Calculated properties

Task: estimate the r2SCAN+rVV10 result for Sc3SbTe3 in No. 214.
Answer: volume per atom 28.4 Å^3/atom

Q: What does DFT (r2SCAN) give for Sc3Zr2 in No. 12?
A: The volume per atom is 24.2 Å^3/atom.

Q: What does hybrid DFT (HSE06) give for PbAl2O4 in Ama2?
A: The volume per atom is 14.3 Å^3/atom.
In the lab, it shows a volume of 14.14 Å³/atom (diffraction).

Q: What does DFT (r2SCAN) give for Gd3Si2O8Br in No. 62?
A: The volume per atom is 14.2 Å^3/atom.

Q: What does hybrid DFT (HSE06) give for Bi8In3Nb4PO28 in No. 10?
A: The volume per atom is 13.5 Å^3/atom.

Q: What does DFT (r2SCAN) give for Pd2AgAu in No. 160?
A: The volume per atom is 16.1 Å^3/atom.

Q: What does DFT (r2SCAN) give for Ag3SiTe4 in No. 121?
A: The volume per atom is 30.5 Å^3/atom.

Q: What does r2SCAN+rVV10 give for InCrO3 in No. 161?
A: The volume per atom is 10.9 Å^3/atom.